hybrid DFT (HSE06) predicts that HfTi2Ru3Fe3Ge3 (Imm2) (remark: doubtful) has an electron band mass of 1.73 m_0.
DFT (PBEsol) gives SrThF6 (strontium thorium fluoride) (Fm-3m) a minimum optical phonon frequency ω_min at the Γ point (imaginary modes negative) of 31.53 cm⁻¹, an orientationally averaged electronic relative permittivity εr,∞ of 1.873, an isotropically averaged refractive index n(λ → ∞) of 1.369 and an optical anisotropy Δn (ne − no) of 0.000.
DFT (r2SCAN) predicts that InAlPAs (Pmm2) (biaxial ε∥ = +3%, (001) plane) has a minimum optical phonon frequency ω_min at the Γ point (imaginary modes negative) of 88.85 cm⁻¹, an average lattice thermal conductivity at 300 K of 28.50 W/m-K and a Tr(κL)/3 at 300 K with zero isotopic mass variance of 28.58 W/m-K.
PET-MAD-S 1.6 (machine-learned potential) gives NaSrInF6 (sodium strontium indium fluoride) (P312) a K0 of 53 GPa.
DFT (PBEsol) gives MgGeN2 (I-42d) an elastic constant C13 of 135.6 GPa, an elastic constant C33 of 175.9 GPa, an elastic constant C44 of 134.5 GPa, a Poisson's ratio νH in the Hill approximation of 0.284, a longitudinal acoustic velocity (polycrystalline average) of 7.687 km/s and a shear sound speed (polycrystalline) of 4.225 km/s.
hybrid DFT (HSE06) gives Y3ScAu4 intermetallic (P4/mmm) a calculated band gap of 0.0 eV.
DD-r2SCANH predicts that Al2Se5 (aluminum selenide) (I4/m) has a calculated direct band gap of 2.648 eV.
SevenNet-l3i5 (machine-learned potential) gives SrCa2LaNi intermetallic (P4/mmm) an elastic constant C44 of 9.28 GPa, a Poisson's ratio νH in the Hill approximation of 0.351, a longitudinal acoustic velocity (polycrystalline average) of 3.603 km/s, a shear sound speed (polycrystalline) of 1.728 km/s and an elastic-constant Debye temperature TD of 174.4 K.
In the lab, CuZr2 (I4/mmm) shows a volume of 19.33 Å³/atom (diffraction). EAM (force field) predicts that CuZr2 intermetallic (C2/m) has a cell volume per atom of 20 Å³/atom.
DFT (r2SCAN) gives CaGeF6 (R-3) a calculated direct band gap of 7.526 eV.
hybrid DFT (HSE06) gives BaPtZnAl2 intermetallic (I4mm) a minimum optical phonon frequency ω_min at the Γ point (imaginary modes negative) of 75.71 cm⁻¹.
hybrid DFT (HSE06) gives Ga2Y2BN5 (Imm2) a crystallographic density Dx of 5.309 g/cm^3, a mean distance to the closest neighbouring atom of 1.957 Å, a lattice parameter a of 3.229 Å, a unit-cell parameter b of 3.251 Å, a length of lattice vector c of 23.72 Å and an average distance from the Y site to its 4 nearest neighbors of 2.191 Å.
vdW-DF3-opt1 gives ZrMoS4 (Cm) a heat of formation of -1.2 eV atom⁻¹.
r2SCAN+SOC predicts that Sr2Pd2Au2SiGe3 (C2) has a heat of formation of -0.6 eV atom⁻¹.
vdW-DF-cx gives Fe3SnAl2 (P4/mmm) (remark: doubtful: the cell isn't fully relaxed) a net magnetic moment μ of 0.2 μ_B/atom.
PET-MAD-S 1.6 (machine-learned potential) gives YRhC2 (Amm2) a K0 of 168 GPa.
AM05 gives Ca3Ag2 intermetallic (Immm) a density of states N(E) averaged over approximately EF ± 0.2 eV of 0.739 states/eV per atom.
r2SCAN+D3(BJ)-ATM gives Rh2AlB2 (rhodium aluminum boride) (I4/mmm) a calculated band gap of 0.0 eV.
Measurements on unstrained Na2PdC2 (P-3m1) find a smallest direct gap of 2.09 eV (powder, diffuse reflectance). GLLB-SC gives Na2PdC2 (P-3m1) (-3.6% uniaxial strain along [0001], other dimensions held) a calculated band gap of 2.1 eV.
hybrid DFT (HSE06) gives La2Y2Sn2O (I4/mmm) a calculated band gap of 0.0 eV.
mBEEF gives Sc2TaRu3Si3 (scandium tantalum ruthenium silicide) (Amm2) a cell volume per atom of 15 Å³/atom.
PBEsol0+SOC gives CaAsH (P21/m) a minimum optical phonon frequency ω_min at the Γ point (imaginary modes negative) of 76.06 cm⁻¹.
optB88-vdW predicts that TiRuSi (titanium ruthenium silicide) (I4mm) has a calculated band gap of 0.0 eV.
AM05 predicts that Co2NiSi6 (P-3m1) has a density of states N(E) averaged over approximately EF ± 0.2 eV of 0.221 states/eV per atom.
vdW-DF-cx predicts that RhNi2Co3 intermetallic (P4/mmm) has a net magnetic moment μ of 1.2 μ_B/atom.
BEEF-vdW gives NbRh intermetallic (P4/mmm) a density of states N(E) averaged over approximately EF ± 0.2 eV of 0.866 states/eV per atom and a mean Fermi speed of 5.853 10⁵ m/s.
hybrid DFT (HSE06) predicts that AlVO4 (aluminum vanadium oxide) (F-43m) (pressure: 1.5 GPa) has a lattice parameter a of 7.894 Å, a crystallographic density Dx of 1.916 g/cm^3, a mean distance to the closest neighbouring atom of 1.692 Å, a shortest O–neighbor distance in the first coordination shell of 1.683 Å, a longest center-to-vertex distance in the O coordination polyhedron of 1.735 Å and a volumetric strain of -1.343 %.
DFT (PBEsol) predicts that CaYPd6Au4 (Immm) has a heat of formation of -0.5 eV atom⁻¹.
rMS-RPBEl predicts that Cu5ZnAl2 intermetallic (Cmmm) (lattice parameters set to Ni5ZnAl2 values) has a calculated band gap of 0.0 eV.
DFT (LDA) gives PbS2 (lead sulfide) (Pbcn) a cell volume per atom of 25 Å³/atom.
DFT (PBEsol) gives Hg2Zn2Se3Te (R3m) a heat of formation of -0.3 eV atom⁻¹.
DFT (r2SCAN) gives Al4PAs2Sb (R3m) a cell volume per atom of 24 Å³/atom.